Simulation summary

Formula & Space group & Case & Theory & Remark & Highest Γ-point phonon frequency [cm-1] & lab value \\
\hline
monoclinic ScBrI$_2$ & C2/m & - & rVV10 & without LO-TO splitting & 250 & - \\
Sr2TiGeO6 & Fm-3m & - & DFT (r2SCAN) & without LO-TO splitting & 827 & - \\
monoclinic GaScIn$_2$N$_4$ & Cm & ε$_{biax}$ = +1% in the (100) plane & MACE-MPA-0 (machine-learned potential) & without LO-TO splitting & 542 & - \\
trigonal LiRuF$_6$ & P312 & - & GAM & without LO-TO splitting & 594 & - \\
trigonal NbWSe$_2$Te$_2$ & P3m1 & - & r²SCAN+rVV10 & without LO-TO splitting & 293 & - \\
orthorhombic NbPt & Amm2 & uniaxially strained by +0.5% along [001] & DFT (r2SCAN) & without LO-TO splitting & 210 & - \\
rhombohedral La$_2$PbSnO$_6$ & R$\bar{3}$ & - & DFT (LDA) & without LO-TO splitting & 608 & - \\
rhombohedral ScAuF$_6$ & R$\bar{3}$ & - & hybrid DFT (HSE06) & doubtful: the result may have an error that comes from the set-up or the analysis; without LO-TO splitting & 1139 & - \\
orthorhombic AlBP$_2$ & Pmn2$_1$ & uniaxially strained by +1.5% along [100] & DFT (r2SCAN) & without LO-TO splitting & 683 & - \\
tetragonal Cu$_2$InGaSe$_4$ & I$\bar{4}$ & - & PET-OMAD-S (machine-learned potential) & without LO-TO splitting & 226 & - \\
monoclinic CaSnCl$_4$ & C2/m & - & r²SCAN+rVV10 & without LO-TO splitting & 248 & - \\
La2PdZnAs2O2 & P-4m2 & +1.6% biaxial strain in the (110) plane & DFT (PBEsol) & without LO-TO splitting & 432 & - \\
ZrVSn & P4/nmm & - & DFT (PBEsol) & without LO-TO splitting & 298 & - \\
monoclinic Mg$_3$Te$_2$S & Cc & - & DFT (PBEsol) & without LO-TO splitting & 317 & - \\
rhombohedral Ga$_4$AlN$_2$As$_3$ & R3m & biaxially strained by +1% in the (0001) plane, cell otherwise fixed & PET-OMat-S (machine-learned potential) & without LO-TO splitting & 656 & - \\
orthorhombic BaCu$_4$As$_2$ & Cmmm & biaxially strained by +2.4% in the (100) plane, cell otherwise fixed & DFT (PBEsol) & without LO-TO splitting & 253 & - \\
CdZnO2 & P3m1 & - & DFT (r2SCAN) & without LO-TO splitting & 566 & - \\
Ca2Na2SeTeF2 & P4mm & - & HISS & without LO-TO splitting & 330 & - \\
rhombohedral ScZnGa$_2$ & R$\bar{3}$m & - & DFT (PBEsol) & without LO-TO splitting & 239 & - \\
tetragonal MgGa$_2$Al$_2$ & I4/mmm & - & DFT (PBEsol) & without LO-TO splitting & 303 & - \\
orthorhombic Hf$_3$GeO$_8$ & Pmmm & - & DFT (r2SCAN) & doubtful: two programs disagree under PBEsol; without LO-TO splitting & 860 & - \\
CaCuO2 & P4/mmm & - & DFT (PBEsol) & without LO-TO splitting & 603 & CaCuO2 (infinite-layer, P4/mmm): highest zone-centre phonon 573 cm⁻¹ (film, 300 K, infrared reflectivity) \\
monoclinic TaPO & P2$_1$/c & - & SevenNet-0 (machine-learned potential) & without LO-TO splitting & 590 & - \\
orthorhombic Al$_5$P$_3$As$_2$ & Imm2 & - & DFT (PBEsol) & without LO-TO splitting & 436 & - \\
rhombohedral MoB$_3$ & R$\bar{3}$m & - & DFT (r2SCAN) & without LO-TO splitting & 964 & - \\
monoclinic AgGaSeTe & Cc & pressurized to 3 GPa & DFT (PBEsol) & without LO-TO splitting & 248 & - \\
BiSO & I4/mmm & - & DFT (PBEsol) & without LO-TO splitting & 506 & - \\
rhombohedral CsRb$_2$InI$_6$ & R3 & - & PET-MAD-S 1.6+D3(BJ) (machine-learned potential) & without LO-TO splitting & 132 & - \\
LiSi2P3 & Imm2 & - & hybrid DFT (HSE06) & without LO-TO splitting & 536 & - \\
orthorhombic TaAgInSn & Pmmm & - & PET-OMAD-S (machine-learned potential) & without LO-TO splitting & 186 & - \\
Hf5ZrGa2N2 & Amm2 & - & DFT (r2SCAN) & without LO-TO splitting & 541 & - \\
hexagonal SiO$_2$ & P6$_3$22 & +2.4% axial strain along [0001] at fixed cross-section & PET-OMAD-S (machine-learned potential) & without LO-TO splitting & 1185 & unstrained SiO2 (rutile (stishovite), P42/mnm): highest zone-centre phonon 967 cm⁻¹ (Raman scattering) \\